| formula | space group | system | functional | remark | mean atomic volume [Å^3/atom] | observed |
|---|---|---|---|---|---|---|
| orthorhombic TiGeO4 | Cmmm, no. 65 | - | MACE-MPA-0 (machine-learned potential) | - | 10.2 | - |
| trigonal ordered HgS0.625Se0.375 | P3m1, no. 156 | -0.8% [0001] uniaxial strain | PET-OMAD-S (machine-learned potential) | - | 26.5 | - |
| trigonal Cd3Zn3SSe5 | P3m1, no. 156 | - | MACE-MPA-0+D3(BJ) (machine-learned potential) | - | 25.2 | - |
| tetragonal ordered In0.5Sc0.5N | I-42d, no. 122 | - | PBEsol | - | 14.8 | - |
| moissanite-6H (SiC) | - | initial symmetry P63mc | r²SCAN | - | 10.3 | volume 10.36 Å³/atom (6-layer polytype, diffraction) |
| anatase HfO2 | I4_1/amd, no. 141 | - | PW91 | - | 14.3 | HfO2 (P21/c): volume 11.53 Å³/atom (diffraction) |
| trigonal WReS3Se | P3m1, no. 156 | - | LDA | - | 17.3 | - |
| LuInSi2O7 | C2 | - | MACE-MPA-0 (machine-learned potential) | - | 12.6 | - |
| orthorhombic ScPb2TaO6 | Amm2, no. 38 | (010) in-plane biaxial strain of +1.2% | SevenNet-l3i5 (machine-learned potential) | - | 14.5 | - |
| orthorhombic GdPd | Cmcm, no. 63 | -1% [010] uniaxial strain | PET-OMat-S (machine-learned potential) | - | 23.4 | unstrained GdPd (Cmcm): volume 22.41 Å³/atom (diffraction) |
| trigonal ordered WSe1.75Te0.25 | P3m1, no. 156 | (0001) in-plane biaxial strain of -3% | GFN1-xTB (tight binding) | - | 17.9 | - |
| Co4SnP | P-6m2 | - | SevenNet-0 (machine-learned potential) | - | 12.2 | - |
| orthorhombic PtNi5Si3 | Amm2, no. 38 | - | r²SCAN | doubtful: it relaxed to a cell whose proportions differ from the given one's by over 8% | 11.7 | - |
| cubic Rb2AuGaBr6 | Fm-3m, no. 225 | - | PBEsol | - | 30.1 | - |
| monoclinic ordered InP0.75As0.25 | Cm, no. 8 | - | GFN1-xTB (tight binding) | - | 26.9 | - |
| rhombohedral ordered InP0.5Sb0.5 | R3m, no. 160 | - | PBE | - | 31.3 | - |
| trigonal ordered In0.5Al0.5N | P3m1, no. 156 | - | PET-OMat-S (machine-learned potential) | - | 13.2 | - |
| hexagonal-diamond Ge | P63/mmc | at 4.5 GPa | optB88-vdW | - | 22.7 | Ge (Fd-3m) at ambient pressure: volume 22.64 Å³/atom (298 K, diffraction) |
| trigonal ordered WSe0.5Te1.5 | P3m1, no. 156 | (0001) in-plane biaxial strain of +3.6% | LDA | - | 24.0 | - |
| W3O5Se4 | Amm2 | at 0.5 GPa | rev-vdW-DF2 | - | 22.0 | - |
| murdochite-type Ni6MnO8 | - | - | MACE-MPA-0 (machine-learned potential) | not the ground state | 10.1 | volume 9.60 Å³/atom (diffraction) |
| cubic CeZrNi4 | F-43m, no. 216 | +1% [111] uniaxial strain | LDA | - | 13.8 | - |
| hexagonal Pd2Ge | P-62m | +4.5% biaxial strain in the (10-10) plane | PBEsol | - | 15.2 | - |
| In2AlN3 | P3m1 | - | PBEsol | - | 13.7 | - |
| trigonal Mg2Cd4S3Se3 | P3m1, no. 156 | - | PBEsol | - | 25.6 | - |
| willemite-II Si3N4 | I-43d, no. 220 | - | PW91 | - | 9.7 | Si3N4 (P63/m): volume 10.39 Å³/atom (150 K, diffraction) |
| NiZrTa2O8 | P2 | - | PBE+U | - | 11.9 | - |
| hcp Mg | P6_3/mmc, no. 194 | - | PBEsol | - | 22.5 | volume 23.79 Å³/atom (diffraction) |
| tetragonal Sr2ZrHfO6 | P4mm, no. 99 | - | PBE | - | 14.5 | - |
| tetragonal Hf2SnSiO8 | I-4m2, no. 119 | (001) in-plane biaxial strain of +1% | PBE | - | 12.2 | - |
| LuAgV4O12 | P-1 | +1% biaxial strain in the (001) plane | PBEsol | - | 14.8 | - |
| rhombohedral ZrTaC2 | R-3m, no. 166 | - | SevenNet-0 (machine-learned potential) | - | 12.1 | - |